Relaxed structures from a DFT study of α-Ga2O3 (R-3c) with F on 1.04% of the O sites (6.5×10²⁰ cm⁻³); periodic array of neutral dopants, at the undoped r2SCAN lattice

They can include metastable forms, forms that only their symmetry keeps from distorting, and reference structures, such as a clean host or a free molecule. Many lattices were held, and may come from another functional.

A doped cell (1 F, 64 Ga and 95 O atoms), relaxed in r2SCAN on the undoped crystal's lattice:
160
Lattice="9.971 5.7568 4.4812 -9.971 5.7568 4.4812 0 -11.5135 4.4812" pbc="T T T"
O 0.756 -1.569 1.121
Ga 0.003 -0.002 1.945
Ga -0.006 -2.88 2.539
Ga -2.503 1.437 2.542
Ga 2.499 1.441 2.588
O -0.754 1.313 3.348
O -0.717 -7.365 3.353
O -0.975 -4.329 3.361
O -3.243 -3.013 3.361
O 1.733 -3.012 3.362
O -0.756 -1.308 3.359
O 4.232 -1.312 3.37
O -3.471 -0.006 3.356
O 1.509 0 3.361
O 4.237 1.311 3.37
O -3.251 3.01 3.367
O 1.731 3.009 3.359
O -5.97 4.32 3.365
Ga 0.011 -5.768 4.178
Ga -2.49 -1.445 4.185
Ga 2.494 -1.444 4.19
Ga -4.984 2.879 4.184
Ga -0.006 2.879 4.19
Ga 4.993 2.884 4.188
Ga -2.486 -4.323 4.778
Ga 2.497 -4.32 4.781
Ga -4.969 0.006 4.76
Ga -0.002 -0.002 4.78
Ga 4.982 0.001 4.788
Ga -7.483 4.287 4.776
Ga -2.495 4.318 4.783
Ga 2.491 4.317 4.776
Ga 7.482 4.319 4.777
Ga -0.086 -8.65 4.851
O 0.989 -10.061 5.574
O -1.786 -8.762 5.618
O 0.768 -7.103 5.565
O -1.506 -5.773 5.594
O 3.47 -5.766 5.598
O 0.758 -4.464 5.598
O -4.227 -4.449 5.605
O 5.731 -4.449 5.599
O -1.734 -2.753 5.602
O 3.244 -2.75 5.603
O -6.719 -2.731 5.605
O -4.005 -1.437 5.598
O 0.98 -1.441 5.602
O 5.961 -1.435 5.607
O -6.721 -0.092 5.564
O -1.737 -0.129 5.6
O 3.243 -0.129 5.605
O 8.241 -0.14 5.614
O -9.215 1.569 5.601
O -4.228 1.569 5.598
O 0.755 1.569 5.6
O 5.745 1.568 5.605
O -6.491 2.878 5.601
O -1.511 2.878 5.601
O 3.472 2.878 5.601
O 8.46 2.878 5.601
O -4.228 4.187 5.605
O 0.755 4.188 5.603
O 5.745 4.188 5.598
O -6.721 5.849 5.639
O -1.737 5.886 5.603
O 3.243 5.885 5.598
O 8.241 5.897 5.589
O -4.005 7.194 5.605
Ga -2.514 -7.18 6.443
Ga 2.493 -7.203 6.423
Ga -4.973 -2.881 6.423
Ga 0.003 -2.884 6.425
Ga 4.98 -2.878 6.425
Ga -2.495 1.439 6.42
Ga 2.491 1.44 6.427
Ga 7.482 1.438 6.426
Ga -7.483 1.47 6.427
Ga -4.969 5.75 6.443
Ga -0.002 5.759 6.423
Ga 4.982 5.756 6.415
Ga -7.403 -1.341 6.913
Ga -4.989 -5.757 7.016
Ga -0.005 -5.755 7.018
Ga 4.981 -5.758 7.016
Ga -2.49 -1.441 7.016
Ga 2.489 -1.436 7.023
Ga 7.467 -1.432 7.025
Ga -4.984 2.878 7.019
Ga -0.006 2.878 7.013
Ga 4.993 2.873 7.014
Ga -2.49 7.201 7.018
Ga 2.494 7.2 7.013
O -0.98 -7.197 7.836
O 4.003 -7.201 7.837
O -3.252 -5.884 7.845
O 1.733 -5.893 7.832
O 6.724 -5.884 7.834
O -0.758 -4.188 7.84
O 4.227 -4.189 7.84
F -8.333 -2.878 7.842
O -3.478 -2.878 7.842
O 1.508 -2.878 7.842
O 6.502 -2.878 7.842
O -5.747 -1.566 7.834
O -0.758 -1.569 7.845
O 4.227 -1.568 7.844
O -8.226 0.115 7.831
O -3.252 0.127 7.839
O -5.97 1.437 7.838
O -0.98 1.44 7.848
O 4.003 1.444 7.848
O -3.251 2.747 7.836
O 1.731 2.748 7.844
O 4.237 4.446 7.833
O -3.471 5.763 7.847
O 1.509 5.757 7.842
O -0.756 7.065 7.844
O 4.232 7.069 7.833
O -3.243 8.77 7.842
O 1.733 8.769 7.841
O -8.226 -5.872 7.853
O -5.747 -4.191 7.85
O 1.733 0.136 7.852
O 6.724 0.127 7.85
O -0.754 4.444 7.855
Ga 2.499 4.316 8.615
Ga -2.49 -4.316 8.668
Ga 2.489 -4.321 8.662
Ga 7.467 -4.324 8.659
Ga -4.989 0 8.668
Ga -0.005 -0.002 8.666
Ga 4.981 0.001 8.668
Ga -2.503 4.32 8.66
Ga -0.006 8.637 8.664
Ga -7.403 -4.415 8.771
Ga -2.514 1.424 9.241
Ga -4.973 -2.876 9.261
Ga 0.003 -2.873 9.26
Ga 4.98 -2.879 9.259
Ga 2.493 1.447 9.261
Ga 0.003 5.759 9.258
O 0.98 -4.316 10.082
O 5.961 -4.322 10.077
O -6.719 -3.026 10.079
O -1.734 -3.004 10.082
O 3.244 -3.006 10.081
O -4.227 -1.308 10.079
O 0.758 -1.293 10.086
O 5.731 -1.308 10.085
O -1.506 0.016 10.09
O 3.47 0.009 10.087
O 0.768 1.346 10.119
O -1.786 3.006 10.066
O 0.989 4.304 10.11
Ga -0.086 2.893 10.833
Ga -2.486 -1.434 10.906
Ga 2.497 -1.437 10.903
Ga 0.011 0.011 11.506
O -0.975 -1.428 12.324
O -0.717 1.608 12.332
